DFT results

Zr6FeSe2 in P-62m by r2SCAN+rVV10 => E$_{f}$ -0.73 eV/atom
monoclinic CdMgSeTe in Cm, No. 8, 2/2 superlattice by r2SCAN => E$_{f}$ -0.84 eV/atom
monoclinic intermetallic Pd$_{4}$Al$_{3}$Ga$_{3}$ in P2/m, No. 10, 1/1 superlattice by PBEsol => E$_{f}$ -0.67 eV/atom
rhombohedral AgAuCdCuSc$_{4}$ in R-3m, No. 166, 2/2 superlattice by optPBE-vdW => E$_{f}$ -0.43 eV/atom
tetragonal intermetallic NiIn$_{2}$ in I4/mcm, No. 140 by HSE06 (remark: doubtful: it includes the strain energy of another functional's geometry) => E$_{f}$ -0.20 eV/atom
tetragonal ytterbium nickel platinum arsenide YbNiPtAs$_{2}$ in P4/mmm, No. 123, 2/2 superlattice by r2SCAN (remark: doubtful) => E$_{f}$ -0.72 eV/atom
tetragonal intermetallic Rh$_{3}$Ir in I4/mmm, No. 139 by PET-MAD-S 1.6 (machine-learned potential) => E$_{f}$ -0.01 eV/atom
T-yttrium orthotantalate in I4$_{1}$/a, No. 88 by r2SCAN => E$_{f}$ -3.59 eV/atom; vs experiment: YTaO4 (M' monoclinic, P2/c): formation enthalpy -2067 kJ/mol, or -3.571 eV/atom (powder, 298 K, oxide melt solution calorimetry with literature oxide enthalpies)
orthorhombic intermetallic Cr$_{5}$Sn in Cmmm, No. 65 by r2SCAN => E$_{f}$ 0.42 eV/atom
tetragonal PSU in P4/nmm, No. 129 by LDA (remark: doubtful: it includes the strain energy of another functional's geometry) => E$_{f}$ -1.22 eV/atom
Ag2AlGaO4 in P-6m2, 2 + 2 superlattice by MACE-MPA-0 (machine-learned potential) => E$_{f}$ -1.73 eV/atom
orthorhombic niobium ruthenium oxide NbRuO$_{4}$ in Pmn2$_{1}$, No. 31, 2/2 superlattice by MACE-MPA-0 (machine-learned potential) => E$_{f}$ -1.92 eV/atom
RhAl4 in I4/m by r2SCAN => E$_{f}$ -0.45 eV/atom
monoclinic intermetallic Sc$_{3}$Zr in P2$_{1}$/m, No. 11 by LDA (remark: doubtful: it includes the strain energy of another functional's geometry) => E$_{f}$ 0.03 eV/atom
orthorhombic intermetallic Ca$_{2}$Pd$_{2}$Ga in Fdd2, No. 43 by HSE06 (remark: doubtful: it includes the strain energy of another functional's geometry) => E$_{f}$ -0.85 eV/atom
orthorhombic intermetallic HfNb$_{2}$ in Cmcm, No. 63 by PBEsol => E$_{f}$ 0.05 eV/atom
monoclinic intermetallic SrCaPd$_{4}$Al$_{2}$ in P2$_{1}$/m, No. 11, 2/2 superlattice by MACE-MPA-0 (machine-learned potential) => E$_{f}$ -0.76 eV/atom
orthorhombic BiGeHgSb in I2$_{1}$2$_{1}$2$_{1}$, No. 24, 1/1 superlattice by PBEsol => E$_{f}$ 0.15 eV/atom
tetragonal intermetallic Ti$_{4}$CrWAl$_{4}$ in P4/m, No. 83 by OFR2 (remark: doubtful: it includes the strain energy of another functional's geometry) => E$_{f}$ -0.18 eV/atom
monoclinic intermetallic Ta$_{2}$Pd$_{5}$Ir$_{5}$ in P2/m, No. 10, 1/1 superlattice by LAK (remark: doubtful: it includes the strain energy of another functional's geometry) => E$_{f}$ -0.20 eV/atom
SnPbSb2O4Cl2 in Amm2 by LDA (remark: doubtful: it includes the strain energy of another functional's geometry) => E$_{f}$ -1.52 eV/atom
tetragonal tantalum manganese iron phosphide Ta$_{8}$MnFeP$_{2}$ in P4/m, No. 83, 2/2 superlattice by r2SCAN (remark: doubtful: it includes the strain energy of another functional's geometry) => E$_{f}$ -0.34 eV/atom
orthorhombic GeNTi$_{3}$ in Cmcm, No. 63 by r2SCAN+SOC (remark: doubtful: it includes the strain energy of another functional's geometry) => E$_{f}$ -1.27 eV/atom
tetragonal intermetallic Cd$_{4}$CoCu$_{3}$ in P4/mmm, No. 123 by PET-OMat-S (machine-learned potential) => E$_{f}$ 0.14 eV/atom
tetragonal AsLaPd$_{2}$Sb in P4/nmm, No. 129 by PBEsol => E$_{f}$ -0.97 eV/atom
tetragonal yttrium zinc nitride Y$_{3}$ZnN in P4/mmm, No. 123 by HSE06 (remark: doubtful: it includes the strain energy of another functional's geometry) => E$_{f}$ -0.81 eV/atom
trigonal C$_{2}$CdHgN$_{4}$ in P-3m1, No. 164, 3/3 superlattice by HSE06 => E$_{f}$ 0.31 eV/atom
InAlSb2 in P63mc by PBEsol => E$_{f}$ 0.08 eV/atom
LaScAl4 in F-43m, 1 + 1 superlattice by LDA => E$_{f}$ -0.45 eV/atom
orthorhombic intermetallic Mo$_{2}$RhCu$_{5}$ in Amm2, No. 38 by HSE06 (remark: doubtful: it includes the strain energy of another functional's geometry) => E$_{f}$ 0.34 eV/atom
3R-niobium(IV) selenide by RPA@r2SCAN => E$_{f}$ -0.94 eV/atom
YPtPdIn in P63mc by HSE06 (remark: doubtful: it includes the strain energy of another functional's geometry) => E$_{f}$ -1.09 eV/atom